Calculations on orthorhombic SrCl2 (space group Pnnm, no. 58) with WC (remark: without LO-TO splitting) yield a highest optical phonon frequency at Γ of 228 cm⁻¹.
Calculations on monoclinic HfZrGe2O8 (space group Cm, no. 8) with MACE-MPA-0 (machine-learned potential) (remark: without LO-TO splitting) yield a highest optical phonon frequency at Γ of 710 cm⁻¹.
Calculations on orthorhombic Pb3CdS4 (space group Pmmm, no. 47) with SevenNet-0 (machine-learned potential) (remark: without LO-TO splitting) yield a highest optical phonon frequency at Γ of 252 cm⁻¹.
Calculations on cubic ordered Si0.625Ge0.375 (space group P-43m, no. 215) (at 1.5 GPa) with GGA-PBEsol (remark: without LO-TO splitting) yield a highest optical phonon frequency at Γ of 476 cm⁻¹.
With r2SCAN meta-GGA, we obtain for tetragonal ordered Hf0.5Zr0.5N (space group P4/mmm, no. 123) (remark: without LO-TO splitting) a highest optical phonon frequency at Γ of 521 cm⁻¹.
Calculations on trigonal HfMoCAs (space group P3m1, no. 156) with PET-OMAD-S (machine-learned potential) (remark: without LO-TO splitting) yield a highest optical phonon frequency at Γ of 593 cm⁻¹.
Calculations on tetragonal KScF4 (space group I-4m2, no. 119) with GGA-PBEsol (remark: without LO-TO splitting) yield a highest optical phonon frequency at Γ of 582 cm⁻¹.
With PET-OMAD-S (machine-learned potential), we obtain for Ge2SSe (space group Pmm2) (remark: without LO-TO splitting) a highest optical phonon frequency at Γ of 204 cm⁻¹.
Calculations on tetragonal PtS (space group P4_2/mmc, no. 131) (biaxially strained by +1% in the (100) plane) with PET-OMAD-S (machine-learned potential) (remark: without LO-TO splitting) yield a highest optical phonon frequency at Γ of 451 cm⁻¹.
With DFT-LDA, we obtain for NbBi (space group I41md) (+1.6% biaxial strain in the (001) plane) (remark: without LO-TO splitting) a highest optical phonon frequency at Γ of 206 cm⁻¹.
Calculations on galena (PbS) (strained +3.6% in shear between [001] and [110]) with r2SCAN+SOC (remark: without LO-TO splitting) yield a highest optical phonon frequency at Γ of 28 cm⁻¹. As measured, unstrained PbS (Fm-3m) has a highest zone-centre phonon of 65.04 cm⁻¹ (300 K, zone-centre TO phonon).
Calculations on CsCl-type CsI (space group Pm-3m, no. 221) (biaxially strained by -2.4% in the (110) plane) with GGA-PBE (remark: without LO-TO splitting) yield a highest optical phonon frequency at Γ of 60 cm⁻¹. In the lab, unstrained CsI (Pm-3m) shows a highest zone-centre phonon of 63.7 cm⁻¹ (give or take 1.7).